First-principles data

compound & space group & case & experimental value & method & result \\
\hline
Ti5Mn3C & P4/mmm & double counting: fixed, bands: pbesol, kelvin: 600 & - & PBEsol+DMFT at 600 K with a fixed double counting, paramagnetic & paramagnet's gap by DMFT 0.0 eV; mass enhancement by DMFT 1.30; electronic heat capacity coefficient γ by DMFT, per formula unit 21.0 mJ/(mol K²); paramagnet's largest lasting local moment along one axis by DMFT 0.45 μB; largest instantaneous local moment along one axis by DMFT 1.94 μB \\
CoZn & Pmma & - & - & r²SCAN & density 8.60 g/cm³; energy above competing phases 89 meV/atom; cohesive energy 3.07 eV/atom; states at Fermi level 0.67 per eV per atom \\
Sn$_2$PbHg$_3$NaK$_5$ & C2/m & - & - & r2SCAN+rVV10 & density 5.19 g/cm³; energy above competing phases 38 meV/atom; cohesive energy 1.77 eV/atom; states at Fermi level 0.04 per eV per atom \\
AgCa$_3$O$_4$ & Pm$\bar{3}$m & - & - & r²SCAN & energy of formation -2.48 eV per atom \\
Ag2HfSiO5 & P21/c & - & - & r2SCAN+rVV10 & volume 12.5 Å³ per atom \\
Pt$_4$Si & Ccce & - & - & r²SCAN & density 17.04 g/cm³; energy above competing phases 144 meV/atom; cohesive energy 5.82 eV/atom; states at Fermi level 0.68 per eV per atom \\
GeTe & R3m & - & GeTe (Fm-3m): volume = 27.16 Å³/atom (diffraction) & vdW-DF-cx & volume 36.0 Å³ per atom \\
FeBiSr$_2$O$_6$ & P2$_1$/c & - & - & r2SCAN+U & density 6.72 g/cm³; energy above competing phases -16 meV/atom \\